crystal & space group & system & experiment & functional & remark & cell volume per atom [A^3/atom] \\
\hline
rhombohedral ordered Mg0.8Zn0.2Se & R3m & under an applied pressure of 6 GPa & - & mBEEF & - & 23.3 \\
MgInP & P3m1 & - & - & N12 & - & 21.3 \\
monoclinic Co3NCl2I & Pm & - & - & rVV10 & doubtful & 18.8 \\
rock-salt SrO & Fm-3m & under an applied pressure of 4 GPa & SrO (Fm-3m) at ambient pressure: volume = 17.18 Å³/atom (diffraction) & PBEsol & - & 16.3 \\
HfZr5Ga3N3 & Cm & - & - & PBEsol & - & 15.7 \\
trigonal YScInN3 & P3m1 & (10-10) biaxial strain, ε = -1.5% & - & PET-MAD-S 1.6 (machine-learned potential) & - & 12.5 \\
rhombohedral ordered Mg0.2Cd0.2Hg0.6S & R3m & - & - & BLYP & - & 28.0 \\
orthorhombic CaIn2Zn2 & Fmmm & - & - & r2SCAN & - & 22.4 \\
tetragonal CsRb2TcO4 & I-4 & - & - & HISS & - & 22.7 \\
monoclinic ordered Mg0.2Zn0.8O & C2/m & - & - & MACE-MPA-0 (machine-learned potential) & - & 10.1 \\
MgHg5Se4Te2 & P3m1 & +1% biaxial strain in the (0001) plane & - & LDA & - & 29.9 \\
hexagonal ordered SrAg3Al0.5Ga1.5 & P-6m2 & - & - & PBEsol & - & 20.1 \\